- Ag$_2$BaC$_4$ (P4/mmm): r2SCAN+rVV10 computed least direct gap 2.08 eV
- Si2O3(OH)2 (C2): r2SCAN+rVV10 density 2.22 g/cm³, energy above competing phases 30 meV/atom, cohesive energy 5.53 eV/atom; vs measured: Si2O3(OH)2 (monoclinic, P2/c): density 2060 kg/m³
- CoBe$_2$O$_3$ (Cc): r²SCAN largest atomic moment 2.29 μB, magnetisation 0.00 T, lead of parallel spins over the best other order -79.8 meV per magnetic atom
- Mo$_3$Li$_2$Se$_4$ (R$\bar{3}$): r²SCAN net magnetic moment 0.00 μB/atom
- SmSeO$_3$F (P2$_1$/m): r²SCAN volume 17.9 Å³/atom
- hexagonal perovskite NiBaO₃: r2SCAN+rVV10 formation energy -2.02 eV/atom
- PaAcRa$_2$O$_6$ (Fm$\bar{3}$m): HSE computed band gap 4.29 eV
- LiCu2PS4 (Pc): r²SCAN computed band gap 1.76 eV
- In$_5$KS$_8$ (C2/m): r²SCAN net magnetic moment 0.00 μB/atom
- ordered K$_{1.25}$Na$_{0.75}$PtAs$_2$ (Pmm2), start: r²SCAN: G₀W₀@r2SCAN least direct gap by G0W0 from r2SCAN 0.74 eV, excess of the least direct gap over the band gap by G0W0 from r2SCAN 0.07 eV
- KAsTeO$_6$ (Imma): r2SCAN+rVV10 density 4.86 g/cm³, cohesive energy 4.06 eV/atom
- Fe$_2$Rb$_3$Br$_2$Cl$_7$ (C2/m), element: Fe: r2SCAN+U+V (U and V by linear response) largest moment of an atom by r2SCAN+U+V 4.01 μB
- TaLa$_3$As$_5$ (P6$_3$/mcm): r²SCAN net magnetic moment 0.00 μB/atom
- TlPb2LuS4 (Cmmm): r2SCAN+rVV10 formation energy -1.17 eV/atom
- Al$_2$MgSiAs$_4$ (Cmc2$_1$): r²SCAN computed band gap 1.07 eV
- TlCuBF$_6$ (P2$_1$/m): r²SCAN density 4.97 g/cm³, energy above competing phases 44 meV/atom, cohesive energy 4.39 eV/atom
- GaCuO$_3$ (R$\bar{3}$): r²SCAN largest atomic moment 1.01 μB, magnetisation 0.00 T, lead of parallel spins over the best other order -8.6 meV per magnetic atom
- VFeSb$_2$O$_8$ (Pmm2): r2SCAN+U largest atomic moment 4.00 μB, magnetisation 0.00 T, lead of parallel spins over the best other order -54 meV per magnetic atom
- AlZnSbTe (Pmn2$_1$): G0W0 with spin-orbit coupling computed band gap 2.23 eV
- KAg2PS4 (I-42m): r2SCAN+rVV10 volume 22.1 Å³/atom; vs measured: volume 22.56 Å³/atom (diffraction)
- Be$_3$CoMn$_2$ (P6$_3$/mmc): r²SCAN largest atomic moment 3.33 μB, magnetisation 0.00 T, size of the spin polarisation at Fermi level 0.0 %, lead of parallel spins over the best other order -165 meV per magnetic atom
- CdAsP (P4$_3$22): r2SCAN+rVV10 net magnetic moment 0.00 μB/atom
- Nb$_4$Na$_2$O$_{11}$ (P1): r2SCANh computed band gap 4.01 eV; vs measured: Nb4Na2O11 (C2/c): band gap 3.6 eV (powder)
- α-Bi$_2$Mg$_3$: r²SCAN computed band gap 0.22 eV; vs measured: Bi2Mg3 (amorphous): optical gap 0.26 eV (film, 85 K, as deposited, unannealed, optical absorption)